Calculated properties

| Crystal | Symmetry | Case | Method | Remark | Result | observed |
|---|---|---|---|---|---|---|
| PdCu | C2/m | - | HSE06 | - | calculated band gap 0.0 eV | PdCu (Pm-3m): band gap = 0 eV (metallic, no gap) |
| GeBi2SeTe3 | R3m | - | HSE06 | doubtful | calculated band gap 0.3 eV | - |
| FrCs3Br4Cl4 | Amm2 | - | HSE06 | - | electron band mass 1.24 m₀ | - |
| K2YO6I | Fm-3m | +3% biaxial strain in the (001) plane, other dimensions held | DD-PBE0 | - | calculated band gap 5.1 eV | - |